NbPt2 [Immm], Sb substituting for Pt, 1 in 18 / DFT-r2SCAN / density of states within about 0.4 eV of the Fermi level 0.492 states/eV per atom
CrMo<sub>3</sub> [#123] / DFT-r2SCAN / density of states within about 0.4 eV of the Fermi level 0.653 states/eV per atom
Cu<sub>8</sub>InMg<sub>3</sub> [#156], Ca-on-Mg substitution (next to 12 Cu, 1 In and 3 Mg), substitution level 1/9 / optB88-vdW / density of states within about 0.4 eV of the Fermi level 0.363 states/eV per atom
2H-S<sub>2</sub>Ta, P-on-S substitution, substitution level 1/16 / DFT (LDA) (remark: doubtful: the cells may differ in a second way, such as a distortion that only some of them made, so their differences needn't come from the stated change) / density of states within about 0.4 eV of the Fermi level 0.632 states/eV per atom
Co<sub>4</sub>InSe<sub>8</sub> [#216], Sn-on-In substitution, substitution level 1/4 / HISS / density of states within about 0.4 eV of the Fermi level 0.256 states/eV per atom
AuCuHfTi [#99], Co-on-Cu substitution, 25% Co-doped / DFT (LDA) / density of states within about 0.4 eV of the Fermi level 0.725 states/eV per atom
CdNiPd<sub>10</sub> [#12] / DFT-PBEsol / density of states within about 0.4 eV of the Fermi level 1.416 states/eV per atom / spin polarisation near the Fermi level -24.26 % / shear modulus (Hill average) 58.65 GPa / Young's modulus (Hill average) 159.6 GPa / highest zone-centre vibration of the computed cell 230.4 cm⁻¹ / largest spin moment on one atom 0.951 μB
Zr5TiN6 [P-3m1] / DFT-HSE06 / density of states within about 0.4 eV of the Fermi level 0.296 states/eV per atom
L10 FeNi [#123] / DFT-PBEsol / density of states within about 0.4 eV of the Fermi level 0.834 states/eV per atom / spin polarisation near the Fermi level -20.32 % / largest spin moment on one atom 2.562 μB; vs experiment: FeNi (alloy, Fm-3m): ordered moment 2.6 μB (for Fe, neutron diffuse scattering)
Ca2Pt3PdZn4 [C222] / r2SCAN+SOC / density of states within about 0.4 eV of the Fermi level 0.283 states/eV per atom
Ir<sub>4</sub>Sn<sub>6</sub>Zr [#121] / DFT (LDA) / density of states within about 0.4 eV of the Fermi level 0.449 states/eV per atom
AsCu<sub>4</sub>Ge<sub>3</sub>La<sub>2</sub> [#99], Bi-on-Ge substitution (site 1 of 3), substitution level 1/9 / r2SCAN+SOC / density of states within about 0.4 eV of the Fermi level 0.270 states/eV per atom
C<sub>3</sub>Cr<sub>2</sub>Hf<sub>2</sub> [#2], Mn-on-Cr substitution, substitution level 1/10 / DFT-HSE06 / density of states within about 0.4 eV of the Fermi level 0.277 states/eV per atom / spin polarisation near the Fermi level 11.49 % / net spin moment of the cell 17.46 μB / largest spin moment on one atom 3.245 μB
Nb<sub>2</sub>Se<sub>8</sub>TaW [#25] / vdW-DF3-opt2 / density of states within about 0.4 eV of the Fermi level 0.598 states/eV per atom
Ag<sub>2</sub>Au<sub>5</sub>Cu [#12] / DFT-r2SCAN / density of states within about 0.4 eV of the Fermi level 0.275 states/eV per atom
Al<sub>2</sub>GaRu<sub>3</sub> [#65] / AM05 / density of states within about 0.4 eV of the Fermi level 0.771 states/eV per atom
MnFe2Pd4Ni5 [P4mm] / GAM / density of states within about 0.4 eV of the Fermi level 0.753 states/eV per atom / spin polarisation near the Fermi level -57.07 % / largest spin moment on one atom 3.769 μB
SnGe2 [Pmm2], neutral F interstitial, 24-atom cell / DFT-PBEsol / density of states within about 0.4 eV of the Fermi level 0.139 states/eV per atom
Fe7PtNi6 [P4/mmm], Co substituting for Ni (site 2 of 3), 16.7% Co / DFT-PBEsol / density of states within about 0.4 eV of the Fermi level 0.922 states/eV per atom / spin polarisation near the Fermi level -33.27 % / net spin moment of the cell 23.18 μB / largest spin moment on one atom 2.662 μB
CuSb<sub>3</sub>Zr<sub>2</sub> [#115], Sn-on-Sb substitution (8-fold site), substitution level 1/12 / DFT (LDA) / density of states within about 0.4 eV of the Fermi level 0.561 states/eV per atom
Zr3Cr8Al [P3m1], neutral Cr vacancy (site 2 of 4), 36-atom cell / DFT-PBEsol / density of states within about 0.4 eV of the Fermi level 1.018 states/eV per atom
CsCuAs [C2/m] / GAM / density of states within about 0.4 eV of the Fermi level 0.633 states/eV per atom
Au<sub>2</sub>Ge<sub>4</sub>HfZr [#99], Ga-on-Ge substitution (next to 4 Au and 4 Hf), substitution level 1/16 / rev-vdW-DF2 / density of states within about 0.4 eV of the Fermi level 0.446 states/eV per atom
CScSnZr [#164], neutral Sn-site vacancy, 32-atom host supercell / DFT-HSE06 / density of states within about 0.4 eV of the Fermi level 0.355 states/eV per atom